Computed values

With GGA-PBEsol, we obtain for PdCo3GeSi3 in R3 (+2% biaxial strain in the (0001) plane) a density of states within about 0.2 eV of the Fermi energy of 0.442 states/eV per atom.
With GGA-PBEsol, we obtain for orthorhombic VW<sub>2</sub> in Fmmm, #69 (+0.8% biaxial strain in the (001) plane) a density of states within about 0.2 eV of the Fermi energy of 0.550 states/eV per atom, an average v<sub>F</sub> of 6.275 10⁵ m/s, a total energy per atom referenced to zero strain of 2.811 meV per atom and an average in-plane stress (σ<sub>xx</sub> + σ<sub>yy</sub>)/2 (tensile > 0) of 3.675 GPa.
Experimentally, NiFe (alloy, Fm-3m) has an ordered moment of 2.6 μB (for Fe, neutron diffuse scattering). Calculations on L10 NiFe in P4/mmm with GGA-PBEsol yield a density of states within about 0.2 eV of the Fermi energy of 0.627 states/eV per atom, an average v<sub>F</sub> of 4.502 10⁵ m/s, a spin polarization P close to the Fermi level of -33.62 % and a largest atomic spin magnetic moment of 2.564 μB.
Calculations on tetragonal Fe<sub>3</sub>Ni<sub>4</sub>Pt in P4/mmm, #123 with WC yield a density of states within about 0.2 eV of the Fermi energy of 0.754 states/eV per atom, a spin polarization P close to the Fermi level of -52.90 % and a largest atomic spin magnetic moment of 2.809 μB.